When Ra2UZrO6 (Fm-3m) is calculated with r2SCAN+U, the atomic volume is 16.7 Å³ per atom.
We ran PBE on orthorhombic Au2La (Imma) and found that its volumetric mass density is 12.04 g/cm^3, its formation energy with respect to competing phases is -62 meV/atom, its cohesive energy is 4.26 eV atom⁻¹ and its N(EF) is 0.80 per eV per atom.
We ran r2SCAN+rVV10 on hexagonal BiCaNa (P6_3/mmc) and found that its volumetric mass density is 5.12 g/cm^3, its formation energy with respect to competing phases is 11 meV/atom, its cohesive energy is 2.79 eV atom⁻¹ and its N(EF) is 0.00 per eV per atom.
When orthorhombic CdBiO2I (Cmcm) is calculated with HSE06, the calculated minimum vertical gap between the valence and conduction bands is 2.77 eV. Experimentally, CdBiO2I (alloy, I4/mmm) has a band gap of 2.52 eV (nanostructure, optical absorption edge).
We ran r2SCAN on Mn2Co2PdSb (P-3m1) and found that its formation energy per atom is -0.21 eV atom⁻¹.
When Th3Al2 (P4/mbm) is calculated with r2SCAN, the calculated band gap Eg is 0.00 eV. When it is measured, the band gap is 0 eV (tetragonal, a metal, no gap).
We ran r2SCAN+rVV10 on trigonal Ta2ZnO6 (P312) and found that its calculated band gap Eg is 3.46 eV. Measurements on Ta2ZnO6 (Pbcn) find a band gap of 4.36 eV.
We ran rev-vdW-DF2 on monoclinic CdTlO2Cl (P2_1/m) (nonmagnetic calculation) and found that its volumetric mass density is 7.08 g/cm^3 and its N(EF) is 0.021 per eV per atom.
When trigonal Nb2Ba3RaO9 (P321) is calculated with PBEsol, the magnetization M is 0.00 Bohr magnetons per atom.
We ran PBE on tetragonal Os4RuWTa2B2 (P4/mbm) and found that its magnetization M is 0.00 Bohr magnetons per atom.
We ran r2SCAN+U on tetragonal CoF2 (I-42d) and found that its formation energy per atom is -2.11 eV atom⁻¹. In the lab, CoF2 (P42/mnm) shows a formation enthalpy of -692 kJ/mol (single crystal, 298 K).
When orthorhombic HgTl2Br4 (Pbam) is calculated with PBEsol, the atomic volume is 32.6 Å³ per atom.
We ran r2SCAN on trigonal IrNa2F6 (P-31m) and found that its formation energy per atom is -2.33 eV atom⁻¹.
We ran r2SCAN+D4 on orthorhombic Zn2TeCl2 (P2_12_12_1) and found that its atomic volume is 25.7 Å³ per atom.
When tetragonal MnBiO2Br (P4mm) is calculated with r2SCAN+rVV10, the volumetric mass density is 6.40 g/cm^3, the formation energy with respect to competing phases is 61 meV/atom and the cohesive energy is 4.16 eV atom⁻¹.
When hexagonal Al3Ag2PdGd3 (P-62m) is calculated with r2SCAN, the formation energy per atom is -0.57 eV atom⁻¹.
We ran r2SCAN+U on monoclinic NiSr2F7 (C2/m) and found that its volumetric mass density is 3.97 g/cm^3.
When orthorhombic Ga4Hf4YAs (Pmmn) is calculated with r2SCAN, the incompressibility is 117 GPa.
We ran optB86b-vdW on LuOCl (Pmmn) and found that its atomic volume is 20.8 Å³ per atom.
We ran r2SCAN+D4 on rhombohedral MoSeS (R-3m) and found that its formation energy per atom is -0.87 eV atom⁻¹.
We ran derived from G0W0 with the Bethe-Salpeter equation (from r2SCAN) on tetragonal MgCs2SiSe4 (I-42m) and found that its calculated distance of the optical gap E_opt from 4.4 eV is 0.31 eV.
We ran r2SCAN+rVV10 on orthorhombic V2NbKO8 (Pmn2_1) (nonmagnetic calculation) and found that its volumetric mass density is 3.64 g/cm^3 and its cohesive energy is 6.01 eV atom⁻¹.
When Rb2AuRhCl6 (Fm-3m) is calculated with r2SCAN+rVV10, the volumetric mass density is 4.59 g/cm^3, the formation energy with respect to competing phases is 79 meV/atom and the cohesive energy is 3.23 eV atom⁻¹.
We ran r2SCAN+rVV10 on orthorhombic Zn3Cu2Ni2Y12 (Immm) and found that its volumetric mass density is 5.34 g/cm^3, its formation energy with respect to competing phases is 52 meV/atom, its cohesive energy is 4.17 eV atom⁻¹ and its N(EF) is 0.58 per eV per atom.
We ran r2SCAN on rhombohedral NiSnB2O6 (R-3) and found that its volumetric mass density is 5.19 g/cm^3, its formation energy with respect to competing phases is -30 meV/atom and its cohesive energy is 5.84 eV atom⁻¹.
When ZrTiIn2 (P4/mmm) is calculated with r2SCAN, the formation energy per atom is -0.33 eV atom⁻¹.
We ran r2SCAN on cubic Rh3YC (Pm-3m) and found that its magnetization M is 0.00 Bohr magnetons per atom.
We ran r2SCAN on triclinic CuGd11SiS15 (P1) and found that its formation energy per atom is -2.10 eV atom⁻¹.
We ran r2SCAN+U+rVV10 on cubic MnGeF6 (Fm-3m) and found that its volumetric mass density is 3.41 g/cm^3 and its formation energy with respect to competing phases is 33 meV/atom.
We ran r2SCAN+U on monoclinic MnBa2O3 (C2/c) and found that its formation energy per atom is -2.60 eV atom⁻¹.
We ran PBE linear response, mean field on monoclinic ordered CoSe0.5S1.5 (P2_1) (transition: Curie) and found that its mean-field TC from linear-response exchange parameters is 435 K.
We ran r2SCAN on antifluorite Ir2P and found that its atomic volume is 14.2 Å³ per atom. In experiments on it, the volume is 14.19 Å³/atom (diffraction).